At the PET-MAD-S 1.6 (machine-learned potential) level, Cd3HgS3Se (P4/mmm) shows a volume of 21.1 Å³ per atom.

According to GGA-PBEsol, Ca2Ga3LaPdPt2 (Amm2) has a volume of 19.9 Å³ per atom.

At the r²SCAN+D3(BJ) level, AsSe2 (C2/m) (P = 4 GPa) shows a volume of 22.6 Å³ per atom.

Measurements on Ta2O5 (Pmmm) find a volume of 12.73 Å³/atom (diffraction). At the r2SCAN meta-GGA level, Ta2O5 (tantalum pentoxide) (C2/m) (remark: doubtful: it relaxed to a cell whose proportions differ from the given one's by over 8%) shows a volume of 17.5 Å³ per atom.

According to r²SCAN+rVV10, C12H12Br2Cl2AuN2 (P-1) (-1.2% uniaxial strain parallel to [100]) has a volume of 12.1 Å³ per atom.

At the GGA-PBEsol level, Mg2SeTe (P-4m2) shows a volume of 29.6 Å³ per atom.

At the HSE03 level, GaHf3MnSb2Zr2 (Amm2) (spin-paired calculation) shows a volume of 20.9 Å³ per atom.

At the r2SCAN meta-GGA level, SeSiSr3 (Imma) shows a volume of 37.1 Å³ per atom.

At the HSE06+D3 level, Ge2H2S3 (R-3) shows a volume of 21.8 Å³ per atom.

According to SCAN+rVV10, MoSeTe3W (P3m1) has a volume of 24.0 Å³ per atom.

At the GGA-PBEsol level, CsNa2P (R3m) shows a volume of 33.9 Å³ per atom.

According to GGA-PBEsol, ZrRuZn5 (P4/mmm) has a volume of 16.4 Å³ per atom.